Computed values

DFT (PBE) predicts that a two-dimensional (2D) nanosheet of Sn2GeMgO4 (+1.6% uniaxial strain along a shortest lattice vector) (remark: doubtful) has a conduction band minimum below the vacuum level of 2.13 eV.

RPBE predicts that PtRu (space group No. 123) has an average volume per atom of 14.9 Å³/atom.

Experiment gives OsP2 (Pnnm) a volume of 14.64 Å³/atom (diffraction). DFT (PBE) gives marcasite-type osmium diphosphide an average volume per atom of 15.0 Å³/atom.

DFT (PBE) predicts that MoRuSi (space group P-62m) (remark: doubtful: the average over energy may be far from the value at the Fermi level itself, and can even change the other way) has an electronic DOS in a window of about ±0.2 eV centered on the Fermi energy of 1.024 states/eV per atom.

MACE-MPA-0 (machine-learned potential) predicts that RhMo2 (space group No. 225) has an enthalpy of formation of 0.74 eV/atom.

DFT (PBEsol) predicts that InGaPAs (space group R3m) (+1% biaxial strain in the (0001) plane) has a strain along the (0001) plane normal of -0.531 %.

Experiment gives Fe4N (Pm-3m) a formation enthalpy of -2.5 kcal/mol (298 K). rSCAN gives γ′-tetrairon nitride (spins ferromagnetic) (remark: doubtful: it includes the strain energy of another functional's geometry) an enthalpy of formation of -0.08 eV/atom.

PET-OMat-S (machine-learned potential) gives SnCuNi2 (space group No. 187) (remark: without LO-TO splitting) a maximum zone-center phonon frequency (no LO-TO splitting) of 278 1/cm.

HSE06@PBE gives TaAlSn2O6 (space group No. 123) a computed Eg of 2.36 eV.

DFT (PBEsol) predicts that HfGe2Si3N8 (space group No. 5) has a K0 of 186 GPa.

r2SCAN+rVV10 predicts that Li4CoZnIn2 (space group R3m) has an electronic DOS in a window of about ±0.2 eV centered on the Fermi energy of 0.426 states/eV per atom.

PET-OMAD-S (machine-learned potential) predicts that VNb5N6 (space group P-6m2) (+1% biaxial strain in the (11-20) plane) has a total energy per atom referenced to zero strain of 3.642 meV per atom and a mean in-plane stress (negative in compression) of 5.757 GPa.